{"formula": "Cs2HgPdF6", "sg": "Fm-3m", "xc": "HSE06", "formation energy per atom [eV atom⁻¹]": -2.04}
{"formula": "FeRh2Zn", "sg": "P4/mmm", "xc": "r2SCAN", "mass density [g/cc]": 10.25, "E_hull (compound itself excluded from the hull) [meV per atom]": 43, "cohesive energy Ec [eV atom⁻¹]": 4.61, "density of states at the Fermi level [per eV per atom]": 0.35}
{"formula": "Te15Br2Cl2", "sg": "C2", "xc": "r²SCAN+rVV10", "formation energy per atom [eV atom⁻¹]": -0.12}
{"formula": "Ca2ThS3", "sg": "P-3m1", "xc": "r²SCAN+rVV10", "mean atomic volume [Å^3/atom]": 22.8}
{"formula": "MgMnFeO4", "sg": "Imma", "xc": "r²SCAN+U", "mass density [g/cc]": 4.35, "E_hull (compound itself excluded from the hull) [meV per atom]": 45}
{"formula": "BaAg2Ge2", "sg": "I4/mmm", "xc": "PBEsol", "formation energy per atom [eV atom⁻¹]": -0.38}
{"formula": "TlLaOSe", "sg": "P-3m1", "xc": "r2SCAN", "mean atomic volume [Å^3/atom]": 25.7}
{"formula": "CoF2", "sg": "P42/mnm", "xc": "r²SCAN+U", "calculated Eg (direct) [eV]": 3.87}
{"formula": "NdRh2Si2", "sg": "I4/mmm", "xc": "PBE", "mean atomic volume [Å^3/atom]": 17.2, "measured": "volume 16.48 Å³/atom (diffraction)"}
{"formula": "Rb2NiF5", "sg": "P4/mmm", "xc": "r²SCAN+U", "maximum local magnetic moment [Bohr magnetons]": 0.91, "magnetic polarization J [T]": 0.00, "ferromagnetic stabilization energy relative to the lowest competing magnetic order [meV per magnetic atom]": -73.4}
{"formula": "RhPdCd2H", "sg": "P4/mmm", "xc": "r2SCAN", "bulk modulus B0 [GPa]": 131}
{"formula": "LiCuMnSe2", "sg": "Fdd2", "xc": "r2SCAN", "mean atomic volume [Å^3/atom]": 20.4}
{"formula": "CsLa2Br4Cl", "sg": "I4/mcm", "xc": "HSE06+D3", "calculated Eg [eV]": 0.78}
{"formula": "MnThI6", "sg": "R-3", "xc": "r²SCAN+U", "mean atomic volume [Å^3/atom]": 49.0}
{"formula": "NaYS2", "sg": "P63mc", "xc": "HSE06", "magnetic moment per atom [μB/atom]": 0.00}
{"formula": "Na2GdCl5", "sg": "Pnma", "xc": "r²SCAN+rVV10", "formation energy per atom [eV atom⁻¹]": -2.41}